Simulation summary

* Ti4CrBi2 (I4/mcm): DFT (PBE) lattice constant a 10.56 Å, lattice constant c 5.099 Å; vs lab value: a = 10.516 Å (X-ray diffraction)
* MnCoPd3Ni3 (P-4m2): DFT (PBE) lattice constant a 3.728 Å, lattice constant c 7.526 Å, density 9.669 g/cm³, mean distance to the nearest neighbour 2.574 Å, shortest distance from Pd to its first shell of neighbours 2.572 Å, longest distance from Pd to its first shell of neighbours 2.759 Å
* ordered ZnSi$_{0.5}$Ge$_{0.5}$N$_{2}$ (Pc, no. 7), +1% isotropic strain within the (001) plane: DFT (PBEsol) lattice constant a 5.161 Å, lattice constant b 5.395 Å, lattice constant c 8.120 Å, density 5.460 g/cm³, mean distance to the nearest neighbour 1.837 Å, shortest distance from Zn to its first shell of neighbours 2.017 Å
* bismuth arsenide (R3m, no. 160): DFT (PBEsol) lattice constant a 4.182 Å, lattice constant c 10.78 Å, density 8.667 g/cm³, mean distance to the nearest neighbour 2.825 Å, shortest distance from Bi to another atom 2.825 Å
* Sr3CdFe2O6 (C2/m), +1.6% biaxial strain in the (100) plane: DFT (PBE) lattice constant a 8.904 Å, lattice constant b 5.884 Å, lattice constant c 6.870 Å, density 5.444 g/cm³, mean distance to the nearest neighbour 2.144 Å, shortest distance from Sr to its first shell of neighbours 2.658 Å
* K$_{2}$AuInI$_{6}$ (P4/mmm, no. 123), P = 6 GPa: DFT (PBE) lattice constant a 5.592 Å, lattice constant c 11.21 Å, density 5.457 g/cm³, mean distance to the nearest neighbour 2.993 Å, shortest distance from Au to its first shell of neighbours 2.796 Å, longest distance from Au to its first shell of neighbours 2.814 Å
* WC-type tantalum mononitride, -1.5% isotropic strain within the (0001) plane: DFT (PBE) lattice constant a 2.908 Å, lattice constant c 2.916 Å, density 15.16 g/cm³, mean distance to the nearest neighbour 2.224 Å, shortest distance from Ta to its first shell of neighbours 2.224 Å, longest distance from Ta to its first shell of neighbours 2.224 Å; vs lab value: unstrained TaN (P-6m2): a = 2.938, c = 2.883 Å (diffraction); unstrained TaN (hexagonal, P-62m): density = 14.1 g/cm³ (directly measured, not X-ray density)
* CuSbCl$_{2}$I$_{2}$ (P3m1, no. 156), P = 3 GPa: PBE+D3(BJ) lattice constant a 4.002 Å, lattice constant c 10.99 Å, density 5.557 g/cm³, mean distance to the nearest neighbour 2.757 Å
* YScIn$_{2}$N$_{4}$ (Fmmm, no. 69), +3% [010] uniaxial strain: DFT (PBE) lattice constant a 6.614 Å, lattice constant b 9.829 Å, lattice constant c 13.12 Å, density 6.536 g/cm³, mean distance to the nearest neighbour 2.322 Å, shortest distance from N to its first shell of neighbours 2.307 Å
* ordered Hg$_{0.25}$Zn$_{0.75}$S$_{0.5}$Se$_{0.5}$ (P3m1, no. 156): DFT (PBEsol) lattice constant a 3.971 Å, lattice constant c 13.07 Å, density 5.756 g/cm³, mean distance to the nearest neighbour 2.402 Å
* Al2InN3 (P-3m1), -2% biaxial strain in the (0001) plane: DFT (PBE) lattice constant a 2.967 Å, lattice constant c 7.564 Å, density 6.072 g/cm³, mean distance to the nearest neighbour 2.087 Å, shortest distance from Al to its first shell of neighbours 2.043 Å, longest distance from Al to its first shell of neighbours 2.076 Å
* TiNbTa$_{2}$Si$_{8}$ (C222, no. 21), -3.6% isotropic strain within the (010) plane: DFT (PBE) lattice constant a 4.634 Å, lattice constant b 8.600 Å, lattice constant c 16.73 Å, density 7.248 g/cm³, mean distance to the nearest neighbour 2.465 Å, shortest distance from Ti to its first shell of neighbours 2.499 Å
* Mo$_{3}$VS$_{2}$Te$_{6}$ (Pmm2, no. 25), +1.5% isotropic strain within the (010) plane: rev-vdW-DF2 lattice constant a 3.503 Å, lattice constant b 13.62 Å, lattice constant c 6.058 Å, density 6.710 g/cm³, mean distance to the nearest neighbour 2.612 Å, shortest distance from Te to its first shell of neighbours 2.666 Å
* Cs$_{2}$SnBrClI$_{4}$ (I4mm, no. 107), -1.5% isotropic strain within the (001) plane: r2SCAN meta-GGA lattice constant a 8.109 Å, lattice constant c 11.52 Å, density 4.417 g/cm³, mean distance to the nearest neighbour 3.023 Å, shortest distance from Br to its first shell of neighbours 2.668 Å, longest distance from Br to its first shell of neighbours 2.668 Å
* ordered Hf$_{0.5}$Zr$_{0.5}$C (R$\bar{3}$m, no. 166), -1.2% isotropic strain within the (0001) plane: DFT (PBEsol) lattice constant a 3.241 Å, lattice constant c 16.18 Å, density 9.945 g/cm³, mean distance to the nearest neighbour 2.300 Å, shortest distance from Hf to its first shell of neighbours 2.294 Å, longest distance from Hf to its first shell of neighbours 2.294 Å
* Mo$_{2}$Ru$_{3}$ (R$\bar{3}$m, no. 166), +1% isotropic strain within the (10$\bar{1}$0) plane: DFT (PBE) lattice constant a 2.734 Å, lattice constant c 33.99 Å, density 11.10 g/cm³, mean distance to the nearest neighbour 2.734 Å, shortest distance from Ru to its first shell of neighbours 2.734 Å, longest distance from Ru to its first shell of neighbours 2.780 Å